Simulation summary

## HgZnSSe (space group P3m1), +0.8% biaxial strain in the (0001) plane
DFT-PBEsol results
remark: without LO-TO splitting
maximum zone-center phonon frequency (no LO-TO splitting): 307 1/cm

## VCrN₂ (space group P4/mmm, tetragonal)
DFT-PBEsol results
remark: doubtful
crystal density: 6.421 g/cc
average nearest-neighbor distance ⟨dNN⟩: 2.033 angstrom
length of lattice vector a: 2.886 angstrom
c: 4.067 angstrom
average V-site bond length (6 nearest neighbors): 2.038 angstrom

## B1 KH
HSE06@PBE results
calculated band gap: 4.51 eV

## ordered Ba₀.₅Ca₀.₅TiO₃ (space group I4̄2m, tetragonal)
rigid-ion Morse (force field) results
remark: doubtful
volume: 12.2 Å³/atom

## ordered MgZr₀.₅Ti₀.₅O₃ (space group P4/mmm, tetragonal)
rSCAN results
effective mass of electrons: 0.32 m_0

## Cu₃SSe₂ (space group Cmcm, orthorhombic)
MACE-MPA-0 (machine-learned potential) results
bulk modulus B0: 68 GPa

## ordered Sn₀.₅Si₀.₅O₂ (space group P2₁, monoclinic)
PBEsol+D3(BJ) results
effective mass of electrons: 0.59 m_0

## ZrTa2TiSi4 (space group Pmmm)
revPBE results
calculated band gap: 0.00 eV

## GeS2 (space group P42/nmc)
PBE+D3(BJ) results
calculated band gap: 1.11 eV
experimental value: GeS2 (amorphous, glass): optical gap = 3.2 eV (approximate)

## WZ AlAs
DFT (LDA) results
volume: 22.5 Å³/atom
experimental value: AlAs (F-43m): volume = 22.67 Å³/atom (diffraction)

## ordered In₀.₂₅Ga₀.₇₅Se₀.₇₅S₀.₂₅ (space group P3m1, trigonal), +2% biaxial strain parallel to (0001)
r²SCAN+D3(BJ) results
hole effective mass (harmonic mean over directions): 0.285 m_0
energy relative to the unstrained structure: 6.681 meV/atom
half-trace of the in-plane stress tensor (compression negative): 2.141 GPa

## MgLi₂ (space group Fd3̄m, cubic)
PET-MAD-S 1.6 (machine-learned potential) results
formation enthalpy: 0.00 eV/atom

## Ba₂TiNbS₆ (space group P3̄m1, trigonal)
MACE-MPA-0 (machine-learned potential) results
formation enthalpy: -1.56 eV/atom

## FeCo₅ (space group P2/m, monoclinic)
DFT-PBEsol results
volume: 10.5 Å³/atom

## NbMo₃Se₈ (space group Pm, monoclinic)
PET-OMat-S (machine-learned potential) results
remark: doubtful: it includes the strain energy of another functional's geometry
formation enthalpy: -0.57 eV/atom

## CsLaZr₂O₆ (space group Amm2, orthorhombic), -3% strain along [010], no Poisson relaxation
SevenNet-l3i5 (machine-learned potential) results
energy relative to the unstrained structure: 10.43 meV/atom
σ (uniaxial, tension positive): -7.476 GPa

## Si₂GeP₄ (space group P2₁/m, monoclinic), +4.5% [001] uniaxial strain
DFT-PBE results
volume: 22.8 Å³/atom

## ordered In₀.₅Al₀.₅N (space group P3m1, trigonal), -0.5% biaxial strain parallel to (0001)
RPBE+D3 results
calculated minimum vertical band gap: 1.075 eV
experimental value: In0.5Al0.5N (alloy, wurtzite, P63mc): optical gap = 2.56 eV (film, sputtered on sapphire, degenerate n-type 10^20-10^21 cm-3, Burstein-Moss shifted)

## WCrGe₂Si₂ (space group Amm2, orthorhombic), -1% biaxial strain parallel to (100)
DFT-PBE results
length of lattice vector a: 4.587 angstrom
b-axis lattice constant: 4.528 angstrom
c: 7.881 angstrom
crystal density: 8.871 g/cc
average nearest-neighbor distance ⟨dNN⟩: 2.572 angstrom
minimum first-shell distance around W: 2.581 angstrom

## ordered Hf₀.₂₅Zr₀.₂₅Ti₀.₅Se₂ (space group Pmm2, orthorhombic), +1% biaxial strain parallel to (001)
DFT-PBEsol results
calculated band gap: 0.00 eV

## anti-CdCl2-type Cs2O (space group R-3m), -1.2% biaxial strain in the (0001) plane
DFT-PBEsol results
lowest zone-center optical phonon frequency (negative if imaginary): 49.67 1/cm
average ε∞: 4.659
long-wavelength index of refraction (isotropic average): 2.159

## Ta2TiMoS8 (space group Pmm2), +1% biaxial strain in the (010) plane
optB88-vdW results
volume: 19.5 Å³/atom

## ordered ZnSn₀.₅Si₀.₅O₃ (space group P2₁/c, monoclinic)
DFT-PBEsol results
remark: doubtful
hole effective mass (harmonic mean over directions): 2.122 m_0

## LaYLu₂O₆ (space group Pm, monoclinic), -1% [100] uniaxial strain
revTPSS results
remark: doubtful
effective mass of electrons: 0.53 m_0